{"compound": "NaCl-type BaO", "method": "r2SCAN meta-GGA", "volume [Å³/atom]": 21.3}
{"compound": "SrP", "space_group": "P-62m", "method": "HSE06 hybrid DFT", "calculated min. direct gap [eV]": 1.86}
{"compound": "CoSi2Bi", "space_group": "P-1", "method": "r2SCAN+rVV10", "E_form [eV atom⁻¹]": -0.27}
{"compound": "W2RuC", "space_group": "P-6m2", "method": "r2SCAN meta-GGA", "volume [Å³/atom]": 12.7}
{"compound": "Sn2Nb2O5", "space_group": "Pma2", "method": "r2SCAN+rVV10", "net spin moment [μB per atom]": 0.00}
{"compound": "InSb", "space_group": "R-3m", "experiment": "InSb (F-43m): shear modulus = 22.1 GPa (isotropic average of measured elastic constants); InSb (zincblende, F-43m): Young's modulus = 61.9 GPa (isotropic polycrystal average)", "method": "r2SCAN+rVV10", "shear elastic modulus [GPa]": 19, "Young's modulus [GPa]": 51}
{"compound": "YAu2P2", "space_group": "I41/amd", "method": "the learned potential PET-MAD, at its own relaxed structure and not DFT's", "MLIP-relaxed volume [Å³/atom]": 20.78, "formation energy from a machine learning potential at its own optimized geometries [eV atom⁻¹]": -0.598, "energy relative to competing phases from a machine-learning potential at its own optimized geometries [meV per atom]": 221}
{"compound": "(0001)-oriented HfTa2C2 surface", "space_group": "R-3m", "method": "r2SCAN meta-GGA", "surface energy σ [J m⁻²]": 3.12}
{"compound": "NdPd3H4", "space_group": "Pm-3n", "method": "r2SCAN+rVV10", "mass per unit volume [g/cm³]": 9.14, "energy relative to competing phases [meV per atom]": 62, "DOS(EF) [per eV per atom]": 0.15}
{"compound": "CsCuPoTe3", "space_group": "P212121", "method": "r2SCAN+rVV10", "net spin moment [μB per atom]": 0.00}
{"compound": "W2MoO7", "space_group": "P-1", "method": "r2SCAN+U+rVV10", "remark": "the magnetic order is undecided", "net spin moment [μB per atom]": 0.00}
{"compound": "BaLaFeMoO6", "space_group": "P21/m", "method": "r2SCAN+U", "volume [Å³/atom]": 13.0}
{"compound": "NbNF2", "space_group": "P-3m1", "method": "r2SCAN+rVV10", "volume [Å³/atom]": 11.6}
{"compound": "La3B2", "space_group": "P4/mbm", "method": "r2SCAN meta-GGA", "volume [Å³/atom]": 24.5}
{"compound": "MgGeO3", "space_group": "Cc", "experiment": "MgGeO3 (ilmenite structure, R-3): bulk modulus = 187 GPa (isothermal, pressure derivative assumed 4, static compression)", "method": "r2SCAN meta-GGA", "incompressibility [GPa]": 80}
{"compound": "ZrTiMnFe3", "space_group": "R3m", "system": "double counting: fixed, bands: r2scan, kelvin: 600", "method": "r2SCAN+DMFT at 600 K with a fixed double counting", "smaller of the magnetic-ion shares of the valence and conduction band edge states in DMFT, taken as 0 when no gap exists or a wide band sets it [%]": 0.00}